Calculated properties

When CdSnP2 chalcopyrite is calculated with a search for surface states (r²SCAN+rVV10) (remark: may differ on a face or cut of like energy), the calculated reach of empty surface states into the gap is 0.00 eV, the calculated reach of filled surface states into the gap is 0.00 eV and the calculated part of the gap that surface states fill is 0.00 eV.
When NaCdSbS3 (C2/c) is calculated with r2SCAN, the formation energy is -0.80 eV per atom.
We ran r²SCAN+rVV10 on BiSb3F20 (C2) and found that its bulk modulus is 20 GPa.
We ran r2SCAN on Y3Au3Bi4 (I-43d) and found that its density is 10.87 g/cm³, its energy above competing phases is 4 meV/atom and its cohesive energy is 3.92 eV/atom.
When SrAcCrO4 (I4mm) is calculated with r2SCAN, the formation energy is -3.13 eV per atom.
When BaCdS2 (Pnma) is calculated with HSE06, the calculated band gap is 2.66 eV.
When Na5P3O10 (C2/c) is calculated with GW (G0W0 from r²SCAN), the calculated band gap is 8.65 eV.
We ran r²SCANh on SrPb7Zr4Ti4O24 (Fmm2) and found that its calculated band gap with spin-orbit coupling is 3.30 eV, its density is 7.67 g/cm³ and its energy above competing phases is 39 meV/atom.
When Cu2MoO4 (Fddd) is calculated with r²SCAN+rVV10, the volume is 13.9 Å³ per atom.
We ran HSE06 on AgSi23O48 (P1) and found that its calculated band gap is 2.22 eV.
When the (10-11) surface of Y3Zr2Sb3 (P63/mcm) is calculated with r²SCAN+rVV10, the work function is 3.27 eV.
When Al36CP36 (P3m1) (NSP calculation) is calculated with r2SCAN, the volume is 15.9 Å³ per atom.
When a (221)-oriented MgIn3 surface (Pm-3m) is calculated with r²SCAN+rVV10, the work function is 3.95 eV.
When Hg8Cd3IrTe8S4 (Cm) is calculated with r²SCAN+rVV10, the density is 7.55 g/cm³, the energy above competing phases is 146 meV/atom, the cohesive energy is 2.28 eV/atom and the states at Fermi level is 0.04 per eV per atom.
We ran r2SCAN on full-Heusler Fe2TaAl (Fm-3m) and found that its bulk modulus is 239 GPa.
We ran r2SCAN on a neutral nitrogen vacancy in ZnGa2SnN4 (I-42m) (remark: unsure) and found that its change of the net moment by a vacancy is 0.00 μB.
When a neutral manganese vacancy in TmMnGe (Pnma) is calculated with r2SCAN (remark: 4f moments left out), the change of the net moment by a vacancy is 3.89 μB.
When VZn6 (R-3) is calculated with r²SCAN+rVV10, the formation energy is 0.03 eV per atom.
When Nb4N5 (I4/m) is calculated with r²SCAN, harmonic, the lowest optical phonon at Γ (negative if imaginary) by r2SCAN is 126 cm⁻¹, the highest phonon at Γ without the LO shift by r2SCAN is 650 cm⁻¹, the lowest phonon among the waves that double the cell (negative if imaginary) by r2SCAN is 95 cm⁻¹, the most imaginary phonon (negative, or 0 if there is none) by r2SCAN is 0 cm⁻¹, the top of the phonon spectrum by r2SCAN is 678 cm⁻¹ and the mean phonon frequency by r2SCAN is 376 cm⁻¹.
When Ti3N2H (P-3m1) is calculated with r2SCAN, the density is 5.06 g/cm³, the energy above competing phases is 53 meV/atom and the states at Fermi level is 0.58 per eV per atom.
We ran r²SCAN+rVV10 on the (0001) surface of Mn2Ga2S5 (P-3m1) and found that its surface energy is 0.13 J/m².
When a (0001)-oriented PrPd3Au2 surface (P6/mmm) is calculated with RPA, on RPBE's structures, the adsorption energy of H in the RPA is -0.50 eV, the adsorption energy of CO in the RPA is -1.07 eV and the adsorption energy of H less that of CO in the RPA is 0.56 eV.
When BaHf(BO3)2 (R-3) is calculated with HSE06, the calculated band gap is 6.70 eV.
When BaInSb (P4/nmm) is calculated with r²SCAN+rVV10, the mean surface energy of the equilibrium shape is 0.35 J/m², the share of the equilibrium shape on its main form of face is 53 %, the flatness of the equilibrium shape is 1, the elongation of the equilibrium shape is 1.26, the sphericity of the equilibrium shape is 0.88 and the formation energy of a 5 nm particle is -0.603 eV per atom.
We ran the study of adsorption in HSE06 (starting from r²SCAN's structures) on a (10-10)-oriented delta-MoN surface (P6_3mc) (remark: on one of two sides that nearly tie) and found that its adsorption energy of CO by HSE06 is -1.336 eV.
When V3GaO (Cmcm) is calculated with r2SCAN, the largest atomic moment is 1.43 μB, the magnetisation is 0.00 T and the size of the spin polarisation at Fermi level is 0.00 %.
When Ba4Hf3S10 (I4/mmm) is calculated with G0W0 with the Wannier-Mott model (from r²SCAN) (remark: estimated for the indirect exciton, with the direct one at 2.11 eV, and with the binding by the Wannier-Mott model), the calculated optical gap by G0W0 and the Bethe-Salpeter equation is 1.74 eV.
We ran r²SCAN, at 300 K with vibrations on Nb5Pd4P4 (I4/m) and found that its volume at 300 K with vibrations by r2SCAN is 15.16 Å³ per atom. Experiment gives it a volume of 14.86 Å³/atom (295 K, diffraction).
When wolframite-type ScTaO4 (P2/c) is calculated with HSE06, the calculated least direct gap is 5.81 eV and the calculated band gap with spin-orbit coupling is 5.80 eV.
When Sc2HfN3 (P-3m1) is calculated with r2SCAN, the net magnetic moment is 0.00 μB per atom.
We ran RPBE on a (010)-oriented Sc3IrC4 surface (C2/m) (slab: large) and found that its adsorption energy of H by RPBE is -0.19 eV, its adsorption energy of N by RPBE is -0.73 eV and its adsorption energy of H less that of N by RPBE is 0.54 eV.
We ran r2SCAN on CaBiTaO5 (Pbca) and found that its depth of the self-trapped hole's level is 2.01 eV and its hole self-trapping energy is 0.615 eV.